Simulation summary

[HISS] ordered Al0.75Ga0.25 (Pm-3m): volume = 16.3 Å3/atom
[DFT-HSE06] Au2AlFeO4 (R-3m): volume = 11.8 Å3/atom
[r2SCAN+D3(BJ)] C2H8Cl2N4Te2Zn (P-1): volume = 15.7 Å3/atom
[DFT-PBEsol] hexagonal cadmium sulphide: volume = 24.8 Å3/atom [lab value: volume = 25.12 Å³/atom (diffraction)]
[r2SCAN+rVV10] HfWVTe6 (P3m1): volume = 27.3 Å3/atom
[r2SCAN+D3(BJ)] W2VSe4Te2 (P3m1): volume = 22.7 Å3/atom
[DFT-PBEsol] Pb4CdS3Se2 (R3m), +1.5% biaxial strain in the (11-20) plane: volume = 25.8 Å3/atom
[PET-OMat-S+D3(BJ) (machine-learned potential)] Cd3S2Se (P-4m2): volume = 26.3 Å3/atom
[DFT-PBEsol] CoPd5 (R32), -2% biaxial strain in the (0001) plane: volume = 13.8 Å3/atom
[DFT-PBEsol] Hg5ZnSe5Te (Pmm2): volume = 28.8 Å3/atom
[DFT-r2SCAN] ZrNi2Cu3 (P6/mmm): volume = 13.1 Å3/atom
[DFT-PBEsol] Bi2SbS4 (Imma), -1% uniaxial strain along [100]: volume = 25.8 Å3/atom